B1 MgS(001) surface, 15.5 Å film | DFT (PBEsol) | surface formation energy: 0.5 J/m²
AlInScN3 in I4mm | DFT (PBE) | V/N: 11 A^3/atom
ordered Ge0.25Si0.75O2 in P-4, Sb atom occupying a Si lattice site (site 2 of 2), 1 in 6 | DFT (r2SCAN) | total spin moment per cell: 1 μ_B | largest atomic spin magnetic moment: 0.220 μ_B
ordered Ga1.5Al0.5O3 in R3 | DFT (PBEsol) | V/N: 9 A^3/atom
SnPbO2 in P4/nmm, free-standing 2D crystal, 1 layer | r2SCAN+rVV10 (remark: doubtful) | electron affinity χ: 3.1 eV
ordered Cs0.5Li0.5Br(100) surface in P4/nmm, 10.5 Å film | PBE+D3 | ionization potential (IP): 6.0 eV
rock-salt YbS in Fm-3m, (001) surface, 14.1 Å film | DFT (r2SCAN) | film thickness measured between the outermost atomic centers: 11.23 angstrom
4H-SnS2, free-standing 2D crystal, 2 layers | HSE06@PBE | electron affinity χ: 5.0 eV [lab value: SnS2 (P-3m1): electron affinity = 4.16 eV (single crystal, 300 K, slight surface contamination, possible band bending, XPS and IPES)]
AlNiReLu in F-43m | DFT (PBEsol) | density of states within about 0.4 eV of the Fermi energy: 0.788 states/eV per atom
rhombohedral GeTe, Sb atom occupying a Ge lattice site, 1 in 16 | vdW-DF-cx | calculated maximum bandgap in the neighbourhood of the Fermi energy: 0.322 eV | calculated highest occupied to lowest unoccupied eigenvalue gap: 0.000 eV [lab value: undoped GeTe (distorted rock salt, R3m): band gap = 0.6 eV]
TeO3 in Pnma, (100) surface, 7.9 Å film | RPBE | calculated E_g^dir: 0.649 eV
LuVS6 in Pm, sheet, 1 layer | vdW-DF-cx (remark: doubtful) | work function Φ: 4.8 eV
NbSiC2, (11-20) thin film, about 8 Å thick, with W for the outermost Nb | DFT (PBE) | electronic density of states at the Fermi level N(E_F): 0.360 states/eV per atom
ordered PtGe0.5Si0.5 in Pm | DFT (r2SCAN) | density of states within about 0.4 eV of the Fermi energy: 0.247 states/eV per atom
ordered Zr0.5Ti0.5Te1.25Se0.75, free-standing 2D crystal | PET-OMat-S (machine-learned potential) | formation energy: -0.9 eV atom⁻¹
PdPt3Ge2Si2 in Pm | rev-vdW-DF2 | density of states within about 0.4 eV of the Fermi energy: 0.269 states/eV per atom